First-principles data

Formula, Symmetry, System, Method, V/N [Å³ per atom], expt.
hcp Cd, P63/mmc, -0.75% biaxial strain in the (10-10) plane, DFT (PBE), 22, unstrained Cd (P63/mmc): volume 21.59 Å³/atom (diffraction)
wurtzite cadmium(II) selenide, -, at p = 3 GPa, Stillinger-Weber (force field), 26, CdSe (P63mc) at ambient pressure: volume 28.05 Å³/atom (diffraction)